According to r2SCAN+D3(BJ), WMo3S6Se2 in Cm (at 1.5 GPa) has a lattice constant a of 25.18 Å, a b-axis length of 3.188 Å, a c-axis lattice parameter of 5.518 Å, a density ρ of 6.314 g/cm³, an average distance from each atom to its closest neighbor of 2.416 Å and a shortest Mo–neighbor distance in the first coordination shell of 2.392 Å.
At the PBE+D3(BJ) level, K6O2BrI in P4/mmm shows a hole effective mass m_h* harmonically averaged over directions of 1.234 m_e.
At the PET-OMat-S (machine-learned potential) level, AlNbO4 in P-4m2 shows a volume per atom of 10.3 A^3/atom.
According to PBE, HfGeSi2O8 in Pmmm (+3.6% uniaxial strain along [100]) has a CBM effective mass of 0.36 m_e.
According to PBE, stannite silver zinc tin sulfide (remark: doubtful: it includes the strain energy of another functional's geometry) has a relative energy vs. the I-4 polymorph of 18.24 meV per atom.
At the PBEsol level, Ge5SiN8 in Pm (+1% uniaxial strain along [010]) shows a longest center-to-vertex distance in the N coordination polyhedron of 1.873 Å and a mean transverse normal strain of -0.205 %.
At the r2SCAN level, defect chalcopyrite cadmium gallium selenide (+4.5% equibiaxial strain in (001), other strain components zero) shows a CBM effective mass of 0.16 m_e. Experimentally, unstrained CdGa2Se4 (I-4) has an electron mass of 0.14 m_e (single crystal, 13 K, analysis of measured exciton spectra).
According to PBE, KNbO3 in Pm-3m (+3% biaxial strain in the (001) plane) has a theoretical minimum direct band gap of 2.027 eV.
According to MACE-MPA-0 (machine-learned potential), In2AlGaO6 in Cm has a K_0 of 132 GPa.
According to PBE+U, Gd₂AgGa₂Al₅ in P4mm, #99 has a lattice constant a of 4.280 Å and a c-axis lattice parameter of 11.08 Å.
At the LDA level, NbRu₂Al in P4/mmm, #123 shows a density of states N(E) averaged over approximately E_F ± 0.2 eV of 0.318 states/eV per atom.
According to PBE+D3(BJ), wurtzite magnesium telluride has a volume per atom of 33.0 A^3/atom. In experiments on it, the volume is 32.42 Å³/atom (diffraction).
According to vdW-DF-cx, lanthanum yttrium oxide in P3m1, #156 (P = 5 GPa) has a volume per atom of 14.3 A^3/atom.
At the Stillinger-Weber (force field) level, CdHgSe2 in P3m1 (+1.5% uniaxial strain along [1-100]) shows a volume per atom of 28.1 A^3/atom.
At the PET-OMAD-S (machine-learned potential) level, TiSiC₂ in P3m1, #156 (remark: without LO-TO splitting) shows an ω_max(Γ) of 826 1/cm.
At the r2SCAN level, Li₃BiS₃ in R3c, #161 (P = 5 GPa) shows a theoretical E_g of 2.78 eV.
According to PBEsol, Ag₂ZnO₄ in I4₁/amd, #141 (keeping the Cu₂ZnO₄ lattice) (remark: without LO-TO splitting) has an ω_max(Γ) of 710 1/cm.
According to LDA, Hf₃VS₈ in P-3m1, #164 (-1% isotropic strain within the (0001) plane) has a maximum spin magnetic moment on a single atom of 1.070 μ_B.
According to LDA, chromium thiophosphate in C2/m, #12 (-2.25% equibiaxial strain in (001), other strain components zero) (remark: doubtful: the gap is so narrow that the bands may be inverted) has a hole effective mass m_h* harmonically averaged over directions of 0.939 m_e.
At the PBE level, Nb2IrCo in P4/mmm shows a density ρ of 12.03 g/cm³, an average distance from each atom to its closest neighbor of 2.713 Å, a lattice constant a of 2.838 Å, a c-axis lattice parameter of 7.489 Å and a ⟨d_NN⟩ (Ir site, 14-fold coordination) of 2.952 Å.
At the PBEsol level, HfTi₃O₈ in Cm, #8 (-1.2% isotropic strain within the (001) plane) shows a lattice constant a of 12.28 Å, a b-axis length of 3.753 Å, a c-axis lattice parameter of 6.684 Å, a density ρ of 5.069 g/cm³, an average distance from each atom to its closest neighbor of 1.867 Å and a shortest Ti–neighbor distance in the first coordination shell of 1.742 Å.
According to rev-vdW-DF2, TiMoAgCu₂ in I4mm, #107 has a volume per atom of 14.6 A^3/atom.
At the PBE+D3(BJ) level, WMoS₂Te₂ in P3m1, #156 (+1.5% equibiaxial strain in (0001), other strain components zero) shows an E(ε) − E(0) of 5.929 meV per atom and an average in-plane stress (σ_xx + σ_yy)/2 (tensile > 0) of 3.107 GPa.
At the MACE-MPA-0 (machine-learned potential) level, Cu3Au-type VIr₃ shows a volume per atom of 14.2 A^3/atom. Experimentally, it has a volume of 13.85 Å³/atom (diffraction).
According to HSE06@PBE, a sheet of BiSb₃Te₆ has a conduction band minimum below the vacuum level of 4.02 eV.
At the PBEsol level, ilmenite magnesium metastannate (-1% isotropic strain within the (0001) plane) shows a lattice constant a of 5.226 Å, a c-axis lattice parameter of 14.20 Å, a density ρ of 5.664 g/cm³, an average distance from each atom to its closest neighbor of 2.035 Å, a shortest O–neighbor distance in the first coordination shell of 2.032 Å and a longest center-to-vertex distance in the O coordination polyhedron of 2.177 Å. Experiment gives unstrained MgSnO3 (ilmenite, R-3) a = 5.25, c = 14.09 Å (X-ray diffraction).
According to SevenNet-l3i5 (machine-learned potential), Sr₂TiMnO₆ in P4/mmm, #123 (remark: not the ground state) has a volume per atom of 12.0 A^3/atom.
At the PET-OMAD-S (machine-learned potential) level, WAs in I41md (on the lattice of TaAs) shows a K_0 of 154 GPa.
At the rVV10 level, Ge₂Ga₂Te₅ in P-3m1, #164 (-1.2% isotropic strain within the (0001) plane) shows an average in-plane stress (σ_xx + σ_yy)/2 (tensile > 0) of -0.907 GPa.
According to LDA, Hf₅ZrN₆ in P2/m, #10 (+0.5% uniaxial strain parallel to [010]) has a density of states N(E) averaged over approximately E_F ± 0.4 eV of 0.294 states/eV per atom.
According to SevenNet-0 (machine-learned potential), LiAg₂H₆ in P321, #150 (-1.5% isotropic strain within the (10-10) plane) has an E(ε) − E(0) of 0.967 meV per atom and an average in-plane stress (σ_xx + σ_yy)/2 (tensile > 0) of -1.160 GPa.
At the r2SCAN level, Sr2MoVO6 in Fmm2 shows a magnetization M of 0.03 μB/atom.